Simulation summary

1. BiCdIO₂ in Cmcm: HSE06 V/N 21 Å^3/atom
2. AuLuPd₂ in P4₂/mmc: r2SCAN V/N 17 Å^3/atom
3. Au₄Ba in I4/mmm: r2SCAN V/N 24 Å^3/atom
4. MoSe₂ in P6₃/mmc: HSE06+D3 V/N 19 Å^3/atom
5. CCu₂N₄Sr₃ in P4̄m2: r2SCAN V/N 16 Å^3/atom
6. Cs₃H₃Pd in P4/mmm: r2SCAN V/N 29 Å^3/atom
7. BaLi₆Pd in Imm2: r2SCAN V/N 25 Å^3/atom
8. Cs₂F₆Pd in Fm3̄m: r2SCAN V/N 20 Å^3/atom [measured: volume 20.25 Å³/atom (diffraction)]
9. Nb₂Se₆SrW in P6̄: r²SCAN+rVV10 V/N 24 Å^3/atom
10. OsTa in Pm3̄m: r2SCAN V/N 16 Å^3/atom
11. GeSeTe₃Zr in P2₁/m: r²SCAN+rVV10 V/N 30 Å^3/atom
12. PtSSi in Pmn2₁: r2SCAN V/N 17 Å^3/atom
13. B₂CsO₆Ta in R3̄m: HSE06 V/N 15 Å^3/atom [measured: B2CsO6Ta (Pmn21): volume 14.41 Å³/atom (diffraction)]
14. CaBiO2I in Cmcm: HSE06 V/N 22 Å^3/atom
15. InO₆TaTi in Pna2₁: r2SCAN V/N 11 Å^3/atom
16. Ca₃Co₄Si₄ in I4̄3m: r2SCAN V/N 16 Å^3/atom
17. C₂MgSeTi₄ in P6̄m2: r2SCAN V/N 15 Å^3/atom
18. AcGaO₃ in Cm: r²SCAN+rVV10 V/N 15 Å^3/atom
19. Ba₂CuF₂Sb in R3m: r²SCAN+rVV10 V/N 24 Å^3/atom
20. HO₃Sb in Cc: r2SCAN V/N 10 Å^3/atom
21. CuS₂Ti in Pm: r²SCAN+rVV10 V/N 17 Å^3/atom
22. Ac₂MgO₆Ti in P2₁/m: r2SCAN V/N 13 Å^3/atom
23. B₂Ti₂Zn in P4/mbm: r2SCAN V/N 11 Å^3/atom
24. AlSiTe3 in P-31m: r²SCAN+D4 V/N 29 Å^3/atom